Calculations on Cl substituting for Se (next to 2 Mo and 1 W) in WMoSe4 (Pmma) (1 in 16) with r2SCAN+D3(BJ) yield a cell parameter a of 13.01 Å, a unit cell dimension b of 3.301 Å, a c-axis lattice parameter of 5.703 Å, a ⟨d<sub>NN</sub>⟩ (dopant site, 3-fold coordination) of 2.525 Å and a relative change in volume per atom of -0.524 %.
Calculations on hexagonal TaWTe<sub>4</sub> (P-6m2) with DFT-LDA yield a DOS within ~0.4 eV of E<sub>F</sub> of 0.448 states/eV per atom.
With GGA-PBEsol, we obtain for Bi at the Fe position in tetragonal FeSrO<sub>2</sub> (P4/mmm) (substituted fraction x = 1/8) a cell parameter a of 3.954 Å, a c-axis lattice parameter of 3.445 Å, a ⟨d<sub>NN</sub>⟩ (dopant site, 4-fold coordination) of 2.190 Å and a relative change in volume per atom of 4.567 %.
With PET-OMat-S (machine-learned potential), we obtain for orthorhombic Al<sub>4</sub>GaAs<sub>5</sub>(100) (Imm2) (slab thickness = 8.1 Å) a surface formation energy of 0.7 J m-2.
Calculations on Ge2SeTe (P21/m) with GLLB-SC yield a computed band gap of 0.4 eV.
With GGA-PBE, we obtain for monoclinic titanium disilicide (P2<sub>1</sub>/m) a DOS within ~0.4 eV of E<sub>F</sub> of 0.281 states/eV per atom.
With r2SCAN+D3(BJ), we obtain for a sheet of monoclinic BiSbTe<sub>3</sub> (C2/m) (1L nanosheet) a conduction band minimum below the vacuum level of 4.3 eV.
With r2SCAN meta-GGA, we obtain for a neutral Cs-on-Ag antisite defect in tetragonal AgCsO (I4/mmm) (supercell of 36 atoms) a computed largest spacing between adjacent energy levels near the Fermi level of 1.668 eV and a computed gap between the highest occupied and lowest unoccupied levels of 1.668 eV.
Calculations on a (11-20) film of Ga<sub>2</sub>Y (~13 Å thick) with WC yield a work function of 4.3 eV.
With optB86b-vdW, we obtain for TiAg (P4/nmm) (remark: doubtful: it includes the strain energy of another functional's geometry) a formation enthalpy of -0.1 eV atom⁻¹. Measurements on it find a formation enthalpy of -3.199 kJ/mol (powder, direct synthesis calorimetry).
With r2SCAN meta-GGA, we obtain for tetragonal Al<sub>2</sub>CuNi(110) (P4/mmm) (slab thickness = 4.1 Å) a surface formation energy of 1.5 J m-2.
Calculations on nickel(111) (slab thickness = 4.1 Å) with GGA-PBE yield a total magnetic moment per atom of 0.7 Bohr magnetons per atom.